Simulation summary

r2SCAN predicts that CaCd2Pd [Pnma, no. 62] (axes c < a < b) has a lattice parameter a of 7.974 Å, a b lattice parameter of 8.093 Å and a lattice parameter c of 5.538 Å. Experimentally, it has a = 7.946, b = 8.095, c = 5.547 Å (single crystal, single-crystal X-ray diffraction, on the paper's own axes).
r2SCAN+rVV10 gives Ba-doped SrTiO3 perovskite (3 Ba replacing Sr per 4 f.u.) (lowest arrangement found, (001) film at -2% biaxial strain, space group P4mm, pseudocubic axes a ≤ b) (remark: not checked against measurements; for one orientation of the dopants) a lattice parameter a of 3.899 Å, a b-axis lattice constant of 3.899 Å, a lattice parameter c of 4.095 Å, a formula-unit volume of 62.23 Å^3 and a mean interoctahedral B–X–B bond angle of 173.4 deg.
r2SCAN gives Y-doped zinc-blende AlN (8.33% of cations replaced) (stress-free, one quasi-random Al44Y4N48 cell) (remark: not checked against measurements) a lattice parameter a of 4.443 Å.
LDA gives Y-doped zinc-blende Al0.75Sc0.25N (16.7% of cations replaced) (stress-free, one quasi-random Al28Sc12Y8N48 cell) (remark: not checked against measurements) a lattice parameter a of 4.592 Å.
LDA predicts that Mg-doped rocksalt ZnO with 50% of the cation sites substituted (stress-free, one quasi-random Zn24Mg24O48 cell) (remark: not checked against measurements) has a lattice parameter a of 4.188 Å.
r2SCAN+rVV10 predicts that rutile-phase TiO2 containing 1 Y in place of Ti and 1 F in place of O per 8 formula units (lowest arrangement found, stress-free, space group Cm, the ideal rutile cell's axes a ≤ b) (remark: not checked against measurements) has a lattice parameter a of 4.681 Å, a b-axis lattice constant of 4.681 Å, a lattice parameter c of 3.029 Å, a formula-unit volume of 33.15 Å^3 and a maximum deviation from 90° of the angles between lattice vectors of 2.8 deg.
r2SCAN gives Al0.75Sc0.25N with 8.33% cation-site Ga doping in the layered-hexagonal (h-BN-type) phase, layers held planar (stress-free, one quasi-random Al32Sc12Ga4N48 cell) a lattice parameter a of 3.401 Å and a lattice constant c of 4.288 Å.
LDA predicts that wurtzite Al0.75Sc0.25N with 16.7% La on the cation sublattice ((0001) film at -1% biaxial strain, one quasi-random Al28Sc12La8N48 cell) (remark: not checked against measurements) has a lattice parameter a of 3.307 Å and a lattice constant c of 5.195 Å.